Calculated properties

Formula; Space group; Case; Theory; Remark; Result; experiment
calcite-type VBO3; -; spins ferromagnetic; AM05; -; net magnetic moment μ 0.4 μB per atom; VBO3 (R-3c): net moment = 0.362 μB/atom (from static magnetisation)
HfSi3O8; C2/m; +1.5% shear strain between [010] and [100]; GGA-PBEsol; -; "strain energy 1.140 meV/atom; tangential stress 2.744 GPa"; -
alpha-Si3N4; P31c; +0.5% uniaxial strain along [1-100]; GGA-PBEsol; -; "unit cell dimension a 7.799 Å; c-axis length 5.629 Å; D_calc 3.152 g/cm³; average nearest-neighbor distance 1.733 Å; shortest N–neighbor distance in the first coordination shell 1.726 Å; maximum first-shell bond length around nitrogen 1.755 Å"; unstrained Si3N4 (α, P31c): a = 7.748, c = 5.618 Å (298 K), density = 3.18 g/cm³ (x-ray diffraction)
MgGeSi2P4; I-4; -; AM05; -; D(E) averaged from about 0.2 eV below to about 0.2 eV above EF 0.204 states/eV per atom; -
VMoN2; P4/mmm; -; PET-OMat-S (machine-learned potential); -; volume 10 Å3/atom; -
Mn2SO4; P2/c; -; GGA-PBE; -; net magnetic moment μ 1.4 μB per atom; -
CaTi4S8; R-3m; -; LDA; -; D(E) averaged from about 0.4 eV below to about 0.4 eV above EF 0.464 states/eV per atom; -
SrAgMnAs2; I-4m2; -; GGA-PBEsol; -; net magnetic moment μ 0.8 μB per atom; -
Ag3SBr; R3; on the lattice of Ag3SI; r²SCAN; doubtful; orientationally averaged effective hole mass (harmonic average) 1.848 m0; -
Sr2HfPbO6; P4/mmm; -; LDA; doubtful: it includes the strain energy of another functional's geometry; formation energy per atom -2.8 eV/atom; -
BiTaO4; P-4m2; -; LAK; -; calculated Eg 1.5 eV; BiTaO4 (phase not stated): band gap = 2.6 eV
MnTe; Fm-3m; -; SCAN; not the ground state; "D(E) averaged from about 0.2 eV below to about 0.2 eV above EF 0.314 states/eV per atom; mean magnitude of the group velocity on the Fermi surface 6.141 10⁵ m/s; spin polarisation in the vicinity of the Fermi level 40.04 %; largest atomic spin magnetic moment 4.382 μ_B"; MnTe (P63/mmc): ordered moment = 4.62 μB (for Mn, at 2 K, by neutron diffraction, on a single crystal)
PbMg4Se5; Imm2; on the lattice of PbCd4Se5; HSE06@PBE; -; calculated Eg 2.2 eV; -
K2PdC2; P-3m1; +2.4% uniaxial strain along [0001]; LDA; -; lowest ω_opt(Γ) (< 0 if imaginary) 56.82 cm^-1; -
GaAl3O6; R-3; +2% biaxial strain in the (0001) plane; GGA-PBE; -; volume 10 Å3/atom; -
ScAl3O6; P-3m1; -; LDA; -; ⟨ε∞⟩ 3.730; -
L12 Ag3Au; Pm-3m; -; PET-OMAD-S (machine-learned potential); without LO-TO splitting; highest phonon wavenumber at q = 0 (without LO–TO splitting) 169 cm^-1; -
HfTa2ZrSi4; Pmm2; +1% biaxial strain in the (001) plane; r²SCAN; doubtful; strain energy 2.188 meV/atom; -
FePd6Ag; P4/mmm; -; PET-OMat-S (machine-learned potential); -; formation energy per atom -0.1 eV/atom; -
Ca2TaTiO6; Fm-3m; -; MACE-MPA-0 (machine-learned potential); -; formation energy per atom -3.1 eV/atom; -
orthorhombic PtGe; -; -; GGA-PBEsol; -; D(E) averaged from about 0.2 eV below to about 0.2 eV above EF 0.267 states/eV per atom; -
TiNbCl6; Fm-3m; at 2 GPa; GGA-PBEsol; -; D(E) averaged from about 0.2 eV below to about 0.2 eV above EF 0.567 states/eV per atom; -
Sr2TaHfO6; P4/mmm; at 5 GPa; r²SCAN; -; volume 13 Å3/atom; -
Nb2Zr2N3; I4/mmm; +2.4% uniaxial strain along [110]; GGA-PBE; -; volume 13 Å3/atom; -